Computed values

crystal & symmetry & experiment & functional & mean atomic volume [Å^3/atom] \\
\hline
monoclinic Cu16CaBa15O24 & Cm & - & r²SCAN & 20.8 \\
zincblende BP & F-43m & volume = 11.68 Å³/atom (diffraction) & r²SCAN & 11.7 \\